When MnSi2 (space group I4/mcm) is calculated with DFT (PBEsol), the electronic DOS in a window of about ±0.2 eV centered on the Fermi energy is 0.601 states/eV per atom. We ran DFT (PBEsol) on ζ′-Au5Sn and found that its electronic DOS in a window of about ±0.2 eV centered on the Fermi energy is 0.266 states/eV per atom. We ran RPBE on trigonal CuGaO2 (space group P3m1) and found that its electronic DOS in a window of about ±0.2 eV centered on the Fermi energy is 0.398 states/eV per atom, its avg. Fermi velocity v_F is 1.383 10⁵ m/s, its spin polarization near the Fermi level is -24.27 % and its maximum site-projected spin moment is 0.121 μ_B. We ran DFT (PBEsol) on FeCo2Ni (space group P4/mmm) and found that its electronic DOS in a window of about ±0.2 eV centered on the Fermi energy is 0.915 states/eV per atom, its avg. Fermi velocity v_F is 3.049 10⁵ m/s, its spin polarization near the Fermi level is -58.21 % and its maximum site-projected spin moment is 2.602 μ_B. We ran DFT (PBE) on TiMoAlC (space group P-6m2) (at 8 GPa) and found that its electronic DOS in a window of about ±0.2 eV centered on the Fermi energy is 0.505 states/eV per atom. We ran DFT (PBEsol) on tetragonal CoNi (space group P4/mmm) and found that its electronic DOS in a window of about ±0.2 eV centered on the Fermi energy is 1.187 states/eV per atom, its spin polarization near the Fermi level is -72.52 % and its maximum site-projected spin moment is 1.642 μ_B. In the lab, CoNi (alloy, Fm-3m) shows an ordered moment of 1.8 μB (for Co, neutron diffuse scattering). When cubic NbMn2Al (space group Fm-3m) (on the lattice of VMn2Al) is calculated with r2SCAN meta-GGA, the electronic DOS in a window of about ±0.2 eV centered on the Fermi energy is 0.623 states/eV per atom, the avg. Fermi velocity v_F is 2.752 10⁵ m/s, the spin polarization near the Fermi level is -99.85 % and the maximum site-projected spin moment is 1.284 μ_B. When tetragonal FeNi2Ge (space group P4/mmm) (-1% biaxial strain in the (001) plane) is calculated with LDA (VWN) (remark: not the ground state), the electronic DOS in a window of about ±0.2 eV centered on the Fermi energy is 0.845 states/eV per atom, the avg. Fermi velocity v_F is 1.758 10⁵ m/s, the spin polarization near the Fermi level is -73.14 % and the maximum site-projected spin moment is 1.899 μ_B.